NaScPb2O6 (R3), -0.5% biaxial strain in the (10-10) plane | r²SCAN | average volume per atom: 13 A^3/atom
VNi5 (F-43m) | LDA | average volume per atom: 11 A^3/atom
SrPd₃Au₂ (Cmmm) | r2SCAN+SOC | average volume per atom: 20 A^3/atom
Al₅PAsSb₃ (Imm2), under 2 GPa pressure | PBEsol | average volume per atom: 25 A^3/atom
Fr₂CsBiH₂F₄ (I4/mmm) | PBEsol | average volume per atom: 25 A^3/atom
RuPt2Al4 (R-3m), -2% uniaxial strain along [0001] | r²SCAN | average volume per atom: 15 A^3/atom
MgZrRuAg (P4mm) | r²SCAN | average volume per atom: 18 A^3/atom
IrPt4 (I4/m), +2% uniaxial strain along [110] | vdW-DF-cx | average volume per atom: 15 A^3/atom
Sr2Ge4Te5S (C2/m) | MACE-MPA-0 (machine-learned potential) | average volume per atom: 30 A^3/atom
cotunnite HfO₂ | optB88-vdW | average volume per atom: 10 A^3/atom; vs experiment: HfO2 (P21/c): volume 11.53 Å³/atom (diffraction)
SiS2 (I4/mcm) | PBEsol | average volume per atom: 17 A^3/atom; vs experiment: SiS2 (I-42d): volume 21.34 Å³/atom (diffraction)
K₂Pt₃Se₄ (Fmmm) | rev-vdW-DF2 | average volume per atom: 26 A^3/atom
K₄SiGeAs₄ (I222) | PBEsol | average volume per atom: 30 A^3/atom
ordered In₀.₅Al₀.₅Sb (Pmm2) | r²SCAN | average volume per atom: 32 A^3/atom
AlIn₃O₄F₄ (P3m1) | LDA | average volume per atom: 14 A^3/atom
Pd₄InGaAl₄ (C2/m), under 9 GPa pressure | PBEsol | average volume per atom: 16 A^3/atom
Mg₂SiSe₄ (I4̄2m) | PBEsol | average volume per atom: 26 A^3/atom
Hf₃S₂ (I4/mmm) | r2SCAN+D3(BJ) | average volume per atom: 18 A^3/atom
AgCuAl₂O₄ (P6̄m2), under biaxial strain of -0.5% in the (0001) plane | PET-OMAD-S (machine-learned potential) | average volume per atom: 10 A^3/atom
α-B (R3̄m), under 10 GPa pressure | r²SCAN | average volume per atom: 7 A^3/atom; vs experiment: B (R-3m) at ambient pressure: volume 7.32 Å³/atom (diffraction)
ordered Lu₂Se₂.₅S₀.₅ (Pm) | r²SCAN | average volume per atom: 27 A^3/atom
Li₂In₂Se₃Te (C2) | r²SCAN | average volume per atom: 28 A^3/atom
In₂AlN₃ (I4̄m2) | PET-OMat-S (machine-learned potential) | average volume per atom: 14 A^3/atom
MnCrB₂ (Amm2) | PET-OMat-S (machine-learned potential) | average volume per atom: 8 A^3/atom
CsCu₂BiCl₆ (R3̄), ε_[0001] = -2%, uniaxial | LDA | average volume per atom: 30 A^3/atom
In₅AlP₄As₂ (P3m1), under biaxial strain of +0.8% in the (0001) plane | PBEsol | average volume per atom: 26 A^3/atom
Ga7AlS8 (P3m1) | r2SCAN+D3(BJ) | average volume per atom: 22 A^3/atom
TiSi₂C₃ (P3m1), under 15 GPa pressure | r²SCAN | average volume per atom: 11 A^3/atom
CdGa₂Se₄ (P4̄2m) | AM05 | average volume per atom: 26 A^3/atom; vs experiment: CdGa2Se4 (I-4): volume 25.28 Å³/atom (diffraction)
ordered MgSe₀.₅S₁.₅ (Pm) | PET-MAD-S 1.6 (machine-learned potential) | average volume per atom: 22 A^3/atom
Y₂In₂Se₅S (Cm), ε_[001] = -4.5%, uniaxial | rVV10 | average volume per atom: 28 A^3/atom
ordered Sn₀.₂₅Ge₀.₆₂₅Si₀.₁₂₅ (R3m) | optB88-vdW | average volume per atom: 27 A^3/atom